Calculated properties

We ran r2SCAN+rVV10 on GaAlSe3 (space group P-3m1) and found that its mean atomic volume is 23.3 A^3/atom.
When LiGaGe2N4 (space group I-4, no. 82) is calculated with r2SCAN, the mean atomic volume is 10.9 A^3/atom.
We ran r2SCAN on CaSiAs2 (space group Pna2_1, no. 33) and found that its mean atomic volume is 24.3 A^3/atom.
When Ir2WO6 (space group P-31m, no. 162) is calculated with r2SCAN+U, the mean atomic volume is 10.6 A^3/atom.
When MgPdSn (space group F-43m, no. 216) is calculated with PBEsol, the mean atomic volume is 20.6 A^3/atom.
When beta-Ti3Au is calculated with r2SCAN, the mean atomic volume is 16.5 A^3/atom. Experiment gives it a volume of 16.54 Å³/atom (diffraction).
When KNaLiP7 (space group P2_12_12_1, no. 19) is calculated with r2SCAN, the mean atomic volume is 25.7 A^3/atom.
We ran r2SCAN on dysprosium oxysulfide (Dy2O2S) (space group P-3m1, no. 164) and found that its mean atomic volume is 16.3 A^3/atom.